First-principles data

| Crystal | Space group | System | Method | Calculated bandgap [eV] | experiment |
|---|---|---|---|---|---|
| 2H-WSe$_{2}$ | P6$_{3}$/mmc, #194 | +3% (0001) biaxial strain | r2SCANh | 1.20 | unstrained WSe2 (2H, P63/mmc): band gap 1.2 eV |
| CsScS$_{2}$ | P$\bar{3}$m1, #164 | - | HSE06 | 2.74 | - |